We ran OFR2 on Nb2RhV [P4/mmm, tetragonal] and found that its mean atomic volume is 15.5 Å^3/atom.
When ScBrI2 [C2/m] is calculated with HSE06+D3, the mean atomic volume is 36.5 Å^3/atom.
We ran r2SCAN+rVV10 on Ta4CoSi [I422] (-1.6% uniaxial strain along [110]) and found that its mean atomic volume is 15.5 Å^3/atom.
We ran LDA on P [R-3m, rhombohedral] (P = 4 GPa) and found that its mean atomic volume is 17.6 Å^3/atom. When P (Cmce) at ambient pressure is measured, the volume is 19.03 Å³/atom (293 K, diffraction).
We ran r2SCAN+SOC on BiTl4 [P-3m1, trigonal] and found that its mean atomic volume is 30.7 Å^3/atom.
When Pd4Al3 [Immm] is calculated with optB88-vdW, the mean atomic volume is 15.2 Å^3/atom.
We ran r²SCAN on Ag5Sn [C2, monoclinic] (under biaxial strain of -1% in the (100) plane) and found that its mean atomic volume is 18.1 Å^3/atom.
When Sc2SeSi [P4/mmm, tetragonal] is calculated with PET-OMat-S (machine-learned potential), the mean atomic volume is 20.5 Å^3/atom.
When Co2GeIrSi2 [P4mm, tetragonal] is calculated with r²SCAN, the mean atomic volume is 11.9 Å^3/atom.
We ran BEEF-vdW on InNaSTe [Cc, monoclinic] and found that its mean atomic volume is 33.2 Å^3/atom.
When B1 CdO (under biaxial strain of -1.2% in the (001) plane) is calculated with PET-OMat-S (machine-learned potential), the mean atomic volume is 13.5 Å^3/atom. When unstrained CdO (Fm-3m) is measured, the volume is 12.94 Å³/atom (diffraction).
When Na4PdPtSe4 [Cm] is calculated with SevenNet-0 (machine-learned potential), the mean atomic volume is 23.3 Å^3/atom.
We ran AM05 on ScAgO [P4/nmm] and found that its mean atomic volume is 15.4 Å^3/atom.
When HfS5Se3Sn3 [R3m, rhombohedral] is calculated with MACE-MPA-0 (machine-learned potential), the mean atomic volume is 25.3 Å^3/atom.
When LaHS2 [P21/m] (-2% uniaxial strain along [100]) is calculated with HISS, the mean atomic volume is 22.2 Å^3/atom.
We ran HSE on MgIrGa [I4mm] and found that its mean atomic volume is 15.1 Å^3/atom.
When Bi2O7Si2 [C2/m, monoclinic] (P = 12 GPa) is calculated with PBEsol+D3(BJ), the mean atomic volume is 11.3 Å^3/atom.
When Au2Ga2Sn [P-3m1, trigonal] is calculated with PET-OMat-S (machine-learned potential), the mean atomic volume is 22.0 Å^3/atom.
We ran SG4 on rock-salt ZrC [Fm-3m] (-2% uniaxial strain along [111]) and found that its mean atomic volume is 12.6 Å^3/atom. Experimentally, unstrained ZrC (Fm-3m) has a volume of 12.98 Å³/atom (298 K, diffraction).
When HfO8Sn3 [Pmmm, orthorhombic] is calculated with GGA-PBEsol, the mean atomic volume is 12.3 Å^3/atom.
We ran LDA on CdMg3S3Se [R3m, rhombohedral] and found that its mean atomic volume is 23.2 Å^3/atom.
We ran rVV10 on GeSeSO8 [Cm] and found that its mean atomic volume is 13.5 Å^3/atom.
We ran SevenNet-l3i5 (machine-learned potential) on Fe3Ge [Pm-3n, cubic] and found that its mean atomic volume is 12.5 Å^3/atom. In experiments on Fe3Ge (P63/mmc), the volume is 12.21 Å³/atom (diffraction).
We ran r2SCAN+D4 on Al2SeTe [P-6m2, hexagonal] and found that its mean atomic volume is 28.2 Å^3/atom.
We ran GGA-PBEsol on delafossite CuFeO2 [R-3m, rhombohedral] (remark: doubtful: it relaxed to a cell whose proportions differ from the given one's by over 8%) and found that its mean atomic volume is 9.6 Å^3/atom. In the lab, it shows a volume of 11.41 Å³/atom (diffraction).
When Sc2HfIr2 [P-3m1] is calculated with HSE12s, the mean atomic volume is 19.7 Å^3/atom.
When CaFr2I6Zn [P-3m1, trigonal] is calculated with PET-MAD-S 1.6 (machine-learned potential), the mean atomic volume is 43.5 Å^3/atom.
We ran r²SCAN on CaSr2InO [P4/mmm] and found that its mean atomic volume is 26.5 Å^3/atom.
We ran GGA-PBEsol on Ag4Rh [I4/m, tetragonal] (uniaxial strain ∥ [001]: +1.2%) and found that its mean atomic volume is 16.0 Å^3/atom.
When Ga2Al2P3Sb [C2] is calculated with BEEF-vdW, the mean atomic volume is 23.0 Å^3/atom.
When In2SSe2 [Cm] is calculated with GGA-PBEsol, the mean atomic volume is 27.6 Å^3/atom.
When IrRu7 [P-6m2, hexagonal] is calculated with r²SCAN, the mean atomic volume is 13.6 Å^3/atom.